Simulation summary

[PET-OMat-S (machine-learned potential)] hcp Cd in P63/mmc (remark: doubtful: it relaxed to a cell whose proportions differ from the given one's by over 8%; without LO-TO splitting): highest Γ-point phonon frequency = 101 cm-1
[MACE-MPA-0 (machine-learned potential)] Ag2GeTe2Se in Cmc21 (remark: without LO-TO splitting): highest Γ-point phonon frequency = 202 cm-1
[r2SCAN] Sn2Ge3S2Te3 in Cm, no. 8 (remark: without LO-TO splitting): highest Γ-point phonon frequency = 253 cm-1
[PBEsol] rock-salt ZnTe in Fm-3m (remark: without LO-TO splitting): highest Γ-point phonon frequency = 86 cm-1; vs experiment: ZnTe (F-43m): highest zone-centre phonon = 176.8 cm⁻¹ (inelastic neutron scattering at room temperature)
[HSE06] InGa2Al3Sb6 in P3m1, no. 156, at 3 GPa (remark: without LO-TO splitting): highest Γ-point phonon frequency = 350 cm-1
[PBEsol] Rb2ThBr2I4 in C2/m, no. 12, lattice fixed to that of Cs2ThBr2I4 (remark: without LO-TO splitting): highest Γ-point phonon frequency = 188 cm-1
[PET-OMat-S (machine-learned potential)] Mo2Ta2C3 in C2/m (remark: without LO-TO splitting): highest Γ-point phonon frequency = 700 cm-1
[HSE06] Hf2ZnN in R-3m, +1.2% biaxial strain in the (0001) plane (remark: without LO-TO splitting): highest Γ-point phonon frequency = 528 cm-1
[PBEsol] D022 NbPd3 in I4/mmm, no. 139 (remark: without LO-TO splitting): highest Γ-point phonon frequency = 211 cm-1
[PET-OMat-S (machine-learned potential)] Co2ZnSn in Fm-3m, no. 225, +1.6% isotropic strain within the (110) plane (remark: without LO-TO splitting): highest Γ-point phonon frequency = 219 cm-1
[r2SCAN+D4] Li2O in Fm-3m, +3% uniaxial strain along [001] (remark: without LO-TO splitting): highest Γ-point phonon frequency = 552 cm-1; vs experiment: unstrained Li2O (antifluorite, Fm-3m): highest zone-centre phonon = 520 cm⁻¹ (powder, Raman spectroscopy)
[AM05] LaSb2O4I in P4/mmm, no. 123 (remark: without LO-TO splitting): highest Γ-point phonon frequency = 494 cm-1
[PBEsol] SrZrN2 in R-3m (remark: without LO-TO splitting): highest Γ-point phonon frequency = 587 cm-1
[r2SCAN] Rb5CuSbAs in R3m, no. 160, lattice fixed to that of Cs5CuSbAs (remark: without LO-TO splitting): highest Γ-point phonon frequency = 245 cm-1
[HSE06] MnAgZnIn in P4mm, no. 99 (remark: without LO-TO splitting): highest Γ-point phonon frequency = 181 cm-1
[LDA] NbCu in P4/mmm, no. 123 (remark: without LO-TO splitting): highest Γ-point phonon frequency = 244 cm-1